CHf2N [No. 123] by PBE -> a-axis lattice constant 3.248 Å, c lattice constant 4.586 Å
Sn3SiO8 [Cmmm], N substituting for O (next to 1 Si and 2 Sn), 1 in 16 by PBE -> a-axis lattice constant 6.633 Å, length of lattice vector b 6.650 Å, c lattice constant 6.238 Å, average distance from the impurity site to the 3 nearest atoms 2.036 Å, ΔV_atom/V_atom 0.967 %
CuAu-ordered AsGa2P by PBEsol -> a-axis lattice constant 3.921 Å, c lattice constant 5.552 Å
MgO3Zn2 [No. 4] by PBE -> a-axis lattice constant 3.300 Å, length of lattice vector b 5.258 Å, c lattice constant 8.681 Å
HgLiTe [Pnma] by PBEsol -> a-axis lattice constant 7.859 Å, length of lattice vector b 4.474 Å, c lattice constant 7.970 Å, ρ_calc 7.944 g cm⁻³, ⟨d_NN⟩ 2.849 Å, min. internuclear distance 2.741 Å
MgS2Se2Zn3 [No. 156] by PBEsol -> a-axis lattice constant 3.924 Å, c lattice constant 12.97 Å, ρ_calc 4.249 g cm⁻³, ⟨d_NN⟩ 2.391 Å, min. internuclear distance 2.328 Å
AlLaO4Sr [No. 107] by PBEsol -> a-axis lattice constant 3.756 Å, c lattice constant 12.42 Å
AsBaPt [No. 198] by PBEsol -> a-axis lattice constant 6.718 Å, ρ_calc 8.925 g cm⁻³, ⟨d_NN⟩ 2.721 Å, min. internuclear distance 2.435 Å; vs experiment: a = 6.716 Å (SrSi2-type derivative)
Y2TeO6 [R-3] by PBEsol -> a-axis lattice constant 5.948 Å, c lattice constant 14.97 Å, ρ_calc 4.360 g cm⁻³, ⟨d_NN⟩ 1.973 Å, min. internuclear distance 1.920 Å
CuGaI4 [No. 12] by PBE+D3(BJ) -> a-axis lattice constant 13.51 Å, length of lattice vector b 3.982 Å, c lattice constant 6.911 Å, ρ_calc 5.808 g cm⁻³, ⟨d_NN⟩ 2.804 Å, β angle of the conventional unit cell 99.68 °
fcc Cu, Ag substitutional, substitution level 1/27 by PBEsol (remark: doubtful: the cell may not be fully relaxed) -> a-axis lattice constant 3.582 Å, average distance from the impurity site to the 12 nearest atoms 2.574 Å, ΔV_atom/V_atom 1.938 %
O6ScY3 [No. 156], N replacing O (next to 4 Y), substitution level 1/18 by PBEsol -> a-axis lattice constant 3.587 Å, c lattice constant 11.40 Å, average distance from the impurity site to the 4 nearest atoms 2.238 Å, ΔV_atom/V_atom 0.650 %
zinc blende GaSb [No. 216], P replacing Sb, substitution level 1/16 by PBEsol -> a-axis lattice constant 6.068 Å, average distance from the impurity site to the 4 nearest atoms 2.414 Å, ΔV_atom/V_atom -2.196 %
CdTe4Zn3 [No. 215] by r²SCAN -> a-axis lattice constant 6.225 Å, ρ_calc 5.639 g cm⁻³, ⟨d_NN⟩ 2.679 Å, mean nearest-neighbour (NN) distance of tellurium for a coordination number of 4 2.697 Å
BiS4SbSn, atomically thin sheet by PBEsol -> a-axis lattice constant 3.957 Å, thickness excluding van der Waals radii 9.887 Å
Mo2S5Se3W2 [No. 156], Nb replacing W (site 1 of 2), substitution level 1/6 by PBE+D3(BJ) -> a-axis lattice constant 3.212 Å, c lattice constant 24.53 Å, average distance from the impurity site to the 6 nearest atoms 2.450 Å, ΔV_atom/V_atom 0.191 %
NiO [No. 166], Cu replacing Ni, substitution level 1/14 by PBE -> a-axis lattice constant 2.972 Å, c lattice constant 7.232 Å, average distance from the impurity site to the 6 nearest atoms 2.159 Å, ΔV_atom/V_atom 0.308 %
defect chalcopyrite Ga2S4Zn, Cd replacing Ga (site 1 of 2), substitution level 1/10 by PBE -> a-axis lattice constant 5.347 Å, c lattice constant 10.66 Å, average distance from the impurity site to the 4 nearest atoms 2.522 Å, ΔV_atom/V_atom 0.425 %
AlO3Sc [No. 161] by PBEsol -> a-axis lattice constant 5.067 Å, c lattice constant 13.17 Å, ρ_calc 4.082 g cm⁻³, ⟨d_NN⟩ 1.913 Å, min. internuclear distance 1.878 Å; vs experiment: AlO3Sc (perovskite, Pnma): density = 4.28 g/cm³
In2N5Sc3 [No. 71], Al replacing Sc (site 1 of 2), substitution level 1/9 by LDA -> a-axis lattice constant 3.176 Å, length of lattice vector b 4.506 Å, c lattice constant 15.82 Å, average distance from the impurity site to the 6 nearest atoms 2.141 Å, ΔV_atom/V_atom -1.439 %
B1 MgSe, As replacing Se, substitution level 1/16 by r²SCAN -> a-axis lattice constant 5.467 Å, average distance from the impurity site to the 6 nearest atoms 2.706 Å, ΔV_atom/V_atom 0.176 %
GaS [No. 166] by PBE+D3(BJ) -> a-axis lattice constant 3.597 Å, c lattice constant 23.03 Å, ρ_calc 3.930 g cm⁻³, ⟨d_NN⟩ 2.343 Å, mean layer spacing 7.676 Å; vs experiment: a = 3.605, c = 23.45 Å (3-layer polytype, powder X-ray diffraction); GaS (hexagonal (lamellar), P63/mmc): density = 3.86 g/cm³
HfZrS3Se [P3m1], P substituting for Se, 1 in 4 by PBE+D3(BJ) -> a-axis lattice constant 3.630 Å, c lattice constant 11.49 Å, average distance from the impurity site to the 3 nearest atoms 2.575 Å, ΔV_atom/V_atom -2.036 %
rock salt MgS [No. 225] by r²SCAN -> a-axis lattice constant 5.203 Å; vs experiment: a = 5.203 Å (powder, X-ray diffraction)
Cu3Au-type Cu3Pt by PBEsol -> a-axis lattice constant 3.661 Å, ρ_calc 13.05 g cm⁻³, ⟨d_NN⟩ 2.589 Å, min. internuclear distance 2.589 Å; vs experiment: a = 3.717 Å (cubic)
CdMgTe2 [No. 156] by PBE -> a-axis lattice constant 4.644 Å, c lattice constant 7.575 Å
Al2C4TaTi5 [No. 156] by PBEsol -> a-axis lattice constant 3.064 Å, c lattice constant 18.50 Å
BaSi6N8O [Cm], Ga substituting for Si (next to 3 N and 1 O), 1 in 12 by r²SCAN -> a-axis lattice constant 10.86 Å, length of lattice vector b 8.210 Å, c lattice constant 4.896 Å, average distance from the impurity site to the 4 nearest atoms 1.855 Å, ΔV_atom/V_atom 2.135 %
Fe3InC [Pm-3m] by PBEsol -> a-axis lattice constant 3.814 Å, ρ_calc 8.811 g cm⁻³, ⟨d_NN⟩ 2.065 Å, mean nearest-neighbour (NN) distance of indium for a coordination number of 12 2.697 Å
rock salt CZr by PBE -> a-axis lattice constant 4.710 Å, ρ_calc 6.562 g cm⁻³, ⟨d_NN⟩ 2.355 Å, mean nearest-neighbour (NN) distance of zirconium for a coordination number of 6 2.355 Å; vs experiment: a = 4.68 Å (fcc), density = 6.7 g/cm³ (ceramic, bulk density)
GeSb2Te4, In replacing Ge in a sheet, substitution level 1/4 by PBEsol -> a-axis lattice constant 4.235 Å, thickness excluding van der Waals radii 10.77 Å, average distance from the impurity site to the 6 nearest atoms 3.032 Å, per-atom area change ΔA/A_0 0.951 %
GaInO6Sc2 [No. 164] by PBEsol -> a-axis lattice constant 3.368 Å, c lattice constant 12.40 Å, ρ_calc 5.049 g cm⁻³, ⟨d_NN⟩ 2.062 Å, min. internuclear distance 1.944 Å